According to r²SCAN+rVV10, from the elastic constants, skutterudite CoSb$_{3}$ has a longitudinal sound velocity v$_{l}$ (polycrystalline average) of 4.92 km s⁻¹, a polycrystalline shear wave velocity v$_{s}$ of 2.96 km s⁻¹ and a Θ$_{D}$ (elastic) of 342 K. In the lab, it shows a longitudinal speed of sound of 4623 m/s (skutterudite, 298 K), a transverse speed of sound of 2.64 km/s and a Debye temperature of 307 K (skutterudite, 298 K, from elastic constants, 99.5% dense).
At the r²SCAN level, Al1 La2 Te1 (Cmcm, No. 63) shows a modulus of rigidity (G) of 29 GPa and a tensile modulus of 75 GPa.
At the a model fitted to full electron-phonon transport (PBEsol, on bands fitted to HSE06's) level, Ba3 O4 Zn1 (R-3c, No. 167) shows an n-type PF_max (averaged over directions, model fitted to full electron-phonon matrix elements) of 2.9 μW/(cm K²).
At the r²SCAN+rVV10 level, F6 Sn1 Zr1 (P2/c, No. 13) shows a mass per unit volume of 5.01 g/cc, a decomposition energy (negative if stable) of -3 meV/atom and a cohesive energy (E$_{coh}$) of 5.32 eV atom⁻¹. In experiments on F6 Sn1 Zr1 (phase not stated), the density is 4.21 g/cm³ (298 K).
At the r²SCAN level, the (012) face of Co2 Si3 (Pcca, No. 54) (spin-unpolarized) shows a surface energy σ of 1.14 J/m^2.
According to r²SCAN+U with independent particles and HSE06's gap, Ti2VO5 (C2/c) (gap: HSE06, wavelength: 589, thickness: 30) has a polarization-dependent absorption edge shift of 0.13 eV, a linear absorption coefficient at a wavelength of 589 nm of 29.21 per μm, a theoretical maximum solar cell efficiency for a film 30 nm thick of 19.72 % and an independent-particle electronic dielectric constant of 8.29.
At the HSE level, Ba1 Mg1 O6 Sr1 Te1 (P4/nmm, No. 129) shows a computed band gap of 4.35 eV.
At the r²SCAN level, Ca4 O5 Sr1 (C2/m, No. 12) shows a computed band gap of 4.08 eV.
At the Boltzmann equation in PET-MAD, on a structure that the potential relaxed and DFT didn't level, Ge3 Li1 Sb1 Te5 (Cm, No. 8) (temperature: 300) shows a ratio of coherences' conductivity κ$_{C}$ to total lattice thermal conductivity at 300 K (Boltzmann equation, machine-learned force field) of 24.77 %, a 4ph share of the total scattering rate of heat-carrying phonons at 300 K (phonon BTE with an ML potential) of 15.5 %, a phonon MFP at 50% of cumulative κ$_{L}$ at 300 K from the Boltzmann transport equation with an MLIP of 9.0 nm, a lattice thermal conductivity along the a axis at 300 K from the Boltzmann transport equation with a machine learning interatomic potential of 0.57 W/(m·K), a lattice thermal conductivity κ$_{b}$ at 300 K from BTE calculations with an ML potential of 1.23 W/(m·K) and a lattice thermal conductivity along the c axis at 300 K (BTE, MLIP) of 0.76 W/(m·K).
At the r²SCAN level, Ga1 Li1 Mo2 O8 (P-1, No. 2) shows a mass per unit volume of 4.21 g/cc, a decomposition energy (negative if stable) of -5 meV/atom and a cohesive energy (E$_{coh}$) of 5.36 eV atom⁻¹. As measured, Ga1 Li1 Mo2 O8 (phase not stated) has a density of 4.13 g/cm³ (single crystal).
At the r²SCAN+rVV10 level, Li8Pb3 (R-3m) shows a cell volume per atom of 18.6 Å³ per atom. Experimentally, Li8Pb3 (R-3m) has a volume of 19.03 Å³/atom (diffraction).
According to HSEsol, cubic double perovskite Sr$_{2}$AlTaO$_{6}$ has a net magnetic moment μ of 0.00 μB/atom.
At the r²SCAN+rVV10 level, Ag1 As2 Cd1 La1 (P3m1, No. 156) shows a net magnetic moment μ of 0.00 μB/atom.
According to optB86b-vdW, Ti3Mn (Fm-3m) has a formation energy from the elements of -0.01 eV atom⁻¹.
According to r²SCAN, the (20-21) face of Nb$_{4}$SiC$_{3}$ MAX phase has a surface energy σ of 2.21 J/m^2.
At the Boltzmann equation in r²SCAN level, Li2CaGeO4 (I-42m) shows a fractional contribution of intermode tunnelling to κ$_{ph}$ at T = 300 K from the phonon Boltzmann equation in r2SCAN of 5.00 %, a κ$_{L}$,max/κ$_{L}$,min at 300 K (r2SCAN, BTE) of 1.54, a smallest eigenvalue of the κ$_{L}$ tensor at 300 K (r2SCAN-BTE) of 5.65 W/(m·K), a mean relative phonon linewidth at 300 K (BTE, r2SCAN) of 1.90 % and a mean phonon thermal conductivity at 300 K calculated with the r2SCAN functional of 7.7 W/(m·K).
According to G0W0 with spin-orbit coupling, As4 Cd1 Ga4 S1 (I-4, No. 82) has a computed band gap of 1.31 eV.
At the HSE level, La2 O1 Sn1 (P4/nmm, No. 129) shows a mass per unit volume of 6.47 g/cc and a decomposition energy (negative if stable) of 20 meV/atom.
According to r²SCAN, the (110) face of auricupride (Cu$_{3}$Au) has a surface energy σ of 1.54 J/m^2.
According to r²SCAN+rVV10, B3 BeTe has an α$_{V}$/3 at 300 K (r2SCAN, full QHA) of 8.2 ppm/K, a proportion of the positive part of the thermal expansion coefficient α at 300 K cancelled by phonons with Grüneisen parameter γ < 0, from the r2SCAN functional of 0.00 % and an isentropic pressure derivative of temperature (∂T/∂p)_S at 300 K (vdW-corrected r2SCAN) of 4.72 K/GPa. Experiment gives it a linear thermal expansion coefficient of 7.66 10⁻⁶/K (300 K, handbook value).
At the r²SCAN level, La1 O1 Se2 Ti1 (C2/m, No. 12) shows a K$_{0}$ of 93 GPa.
According to r²SCAN, Gd2 Mo1 O6 (P2$_{1}$2$_{1}$2$_{1}$, No. 19) (remark: the magnetic order is undecided) has a maximum local moment m$_{max}$ of 6.87 μ_B, a magnetization of 0.00 T and a magnetic energy difference ΔE = E$_{other}$ − E$_{FM}$ (lowest-energy other order) of -1 meV per magnetic atom.
According to r²SCAN+rVV10, Ag2 Hg1 Sn1 Te4 (I-4, No. 82) has a formation energy from the elements of -0.14 eV atom⁻¹.
According to HSE, In1 O8 Rb1 W2 (P-3m1, No. 164) has a computed band gap of 6.34 eV.
According to r²SCAN, chalcopyrite ZnSiP$_{2}$ has a formation energy from the elements of -0.41 eV atom⁻¹. In the lab, it shows a formation enthalpy of -123.9 kJ/mol.
At the the Boltzmann equation for a metal (r²SCAN, scaled by Ziman's formula, with PBEsol's spin-orbit correction) level, Na2Pt3Ge (R-3m) shows a Ziman resistivity ρ$_{e}$-ph at T = 77 K of 5.04 μΩ·cm.
At the PBEsol, on the structure from r²SCAN, of the electrons alone, at long wavelengths level, Mg3 Mn1 Te4 (P-4m2, No. 115) shows a PBEsol refractive index of 2.517 and a birefringence Δn calculated with PBEsol of 0.066.
According to r²SCAN, O6 V2 W1 (P4$_{2}$/mnm, No. 136) has a maximum local moment m$_{max}$ of 1.42 μ_B, a magnetization of 0.00 T and a magnetic energy difference ΔE = E$_{other}$ − E$_{FM}$ (lowest-energy other order) of -25 meV per magnetic atom. When it is measured, the ordered moment is 0.9 μB (for V, neutron powder diffraction).
At the the bands' velocities (r²SCAN, with PBEsol's spin-orbit correction) level, Hf8 N5 (P-4m2, No. 115) shows a plasma energy ħω_p (r2SCAN) of 3.27 eV.
At the r²SCAN level, Cr1 Fe1 O8 P2 (P2$_{1}$/m, No. 11) shows a first peak position above the first inflection point of 1.6 eV.
According to r²SCAN, the (041) surface of Sc2ZnN (Cmcm) has a surface energy σ of 1.75 J/m^2.
According to r²SCAN, Rb1 Se2 Tb1 (R-3m, No. 166) has a mass per unit volume of 5.42 g/cc and a decomposition energy (negative if stable) of -188 meV/atom.